Simulation summary

Crystal, Symmetry, System, lab value, Functional, Remark, Result
YZr5N4 (2 0 1), C2/m, -, -, r2SCAN, -, surface energy 2.03 J/m²
Gd2Si2O7, C2/m, temperature: 300, -, HSE06, without scattering by spins, "largest principal value of the lattice thermal conductivity tensor at 300 K (HSE06, phonon BTE) 9.19 W/m·K; average isotopically pure lattice thermal conductivity at 300 K (BTE, HSE06) 7.20 W/m·K; lattice thermal conductivity κa at 300 K (Boltzmann transport, HSE06 hybrid functional) 9.10 W/m·K; κL along b at 300 K (BTE, HSE06) 5.01 W/m·K; HSE06 lattice thermal conductivity κ_lat in the c direction at 300 K from the phonon Boltzmann equation 7.27 W/m·K"
Cu2Ti3O8, C2/m, start: r²SCAN, -, spin-polarised G0W0@r2SCAN (with r2SCAN+U's spin-orbit coupling added), -, "r2SCAN+G0W0 band gap with SOC 2.39 eV; CBM spin splitting (G0W0+SOC, r²SCAN starting point) 0.00 eV; position of the lowest empty d state relative to the CBM from r²SCAN-based G₀W₀ with spin-orbit coupling 0.00 eV"
MgSi2P2Cl2, R-3m, temperature: 300, -, HSE06+D3, -, "largest principal value of the lattice thermal conductivity tensor at 300 K (HSE06, phonon BTE) 39.01 W/m·K; average isotopically pure lattice thermal conductivity at 300 K (BTE, HSE06) 27.30 W/m·K; Γ_4ph/Γ_total of heat-carrying modes (300 K, BTE, HSE06) 9.0 %; Λ50 at 300 K (phonon BTE, HSE06) 92.5 nm; lattice thermal conductivity κa at 300 K (Boltzmann transport, HSE06 hybrid functional) 39.01 W/m·K; κL along b at 300 K (BTE, HSE06) 39.01 W/m·K"
La2BeO4, P21/c, -, -, HSEsol, -, volume 12.3 Å3/atom
TlIn3Te3, Pnnm, temperature: 300, -, Boltzmann equation in r2SCAN+rVV10, -, mean phonon thermal conductivity κph at 300 K calculated using r2SCAN with van der Waals corrections 0.68 W/m·K; r2SCAN BTE phonon thermal conductivity κph in the direction of poorest heat conduction at 300 K 0.47 W/m·K; highest-to-lowest directional ratio of lattice thermal conductivity κl at 300 K obtained by solving the BTE with r2SCAN force constants 1.94; average phonon linewidth-to-frequency ratio at 300 K from the Boltzmann transport equation with r2SCAN 2.93 %; off-diagonal share of the lattice thermal conductivity at 300 K from r2SCAN Boltzmann transport 13.52 %
CuPtO2 (1 1 0), Pmna, -, -, r2SCAN+rVV10, -, surface energy 1.79 J/m²
Si3O6S, Cmm2, -, -, r2SCAN+rVV10, -, calculated density 2.08 g/cm^3; formation energy with respect to competing phases 56 meV/atom; cohesive energy 6.16 eV per atom
PKU-5 (Al4B6O15), -, -, -, r2SCAN, -, static dielectric constant 5.5
ordered AlSb0.8P0.2, R3m, -, -, r2SCAN+rVV10, -, shear modulus G 34 GPa; tensile modulus 87 GPa
MgTiVO4, P4122, -, -, r2SCAN+U, -, volume 10.9 Å3/atom
Pb2Bi2Ti4O13 (1 1 2), Imm2, -, -, r2SCAN, -, surface energy 0.60 J/m²
orthorhombic SnSe, Pnma, -, "band gap = 0.8 eV (orthorhombic layered (GeS type), single crystal, 300 K, optical reflectance)", HSE06, -, calculated Eg 1.04 eV
Fe2VO5, C2/c, -, -, r2SCAN+U, without LO-TO splitting, highest phonon wavenumber at q = 0 (without LO–TO splitting) 730 cm-1
CdSn4Te5 (01-14), P3m1, -, -, r2SCAN+rVV10, -, surface energy 0.36 J/m²
(BF3)(SOClF)(CF4)2, P1, (112) surface, -, r2SCAN+D4, -, surface energy 0.07 J/m²
antiperovskite Co3SnC, -, -, -, r2SCAN, -, "fraction of the positive contribution to thermal expansion canceled by modes with negative Grüneisen parameters at 300 K (r2SCAN) 0.00 %; αV/3 at 300 K (r2SCAN, full QHA) 11.0 ×10⁻⁶ K⁻¹; estimated high-T (∂P/∂T)_V from r2SCAN 7.49 MPa/K"
ordered Sn0.5Ge0.5SbTe, P3m1, -, -, r2SCAN+rVV10, -, magnetic moment 0.00 μB/atom
NaFeS2 (1 3 0), C2/c, -, -, r2SCAN, -, surface energy 0.22 J/m²
CsCuGeSe3, P4212, -, -, HSE06, -, volume 33.5 Å3/atom
Na3Li2SrNbNiAs4, P1, -, -, HSE06, -, calculated minimum direct energy gap 0.99 eV
La2CuSbSe5, Pnma, -, -, r2SCAN+rVV10, -, E_f -1.39 eV per atom
Cs2AgAu, Fm-3m, element: Ag, -, "r2SCAN+rVV10, harmonic", -, RMS displacement of Ag along one axis at 298 K (r2SCAN+rVV10) 0.24 Å
CsLa2AgHgTe5, P21/c, -, -, HSE06, -, calculated minimum direct energy gap 1.52 eV